Q: What does HSE06+D3 give for LiInO2 (I4_1/amd, no. 141)?
A: The calculated smallest direct gap is 4.41 eV, the calculated band gap in the presence of spin-orbit coupling is 3.62 eV, the theoretical density is 6.12 g/cm3 and the signed distance to the hull of all other phases (positive above) is -34 meV per atom.
As measured, it has an optical gap of 4.0 eV (from a Tauc plot, at an unstated temperature, by diffuse reflectance, on a powder).

Q: What does HSE06 give for M-YNbO4?
A: The calculated smallest direct gap is 5.38 eV.
Measurements on it find a band gap of 4.56 eV (monoclinic fergusonite, powder, 300 K, diffuse reflectance).

Task: estimate the HSE06 result for NaAlSnSe4 (I-4, no. 82).
Answer: calculated smallest direct gap 3.14 eV, theoretical density 3.84 g/cm3 and signed distance to the hull of all other phases (positive above) 0 meV per atom

Q: What does r2SCAN+rVV10 give for CaGeTe2 (Pm)?
A: The calculated smallest direct gap is 1.18 eV.

Q: What does HSE06 give for GaAlSnTe (Cc, no. 9)?
A: The calculated smallest direct gap is 1.33 eV.

Task: estimate the HSE06 result for zinc-blende BePo.
Answer: calculated smallest direct gap 2.44 eV and calculated band gap in the presence of spin-orbit coupling 1.41 eV

Q: What does HSE06+D3 give for Sn4TeSe3 (Pm, no. 6)?
A: The calculated smallest direct gap is 1.07 eV, the theoretical density is 6.56 g/cm3 and the signed distance to the hull of all other phases (positive above) is 15 meV per atom.

Task: estimate the HSE06 result for Sr2BiRhO6 (C2/m, no. 12).
Answer: calculated smallest direct gap 1.16 eV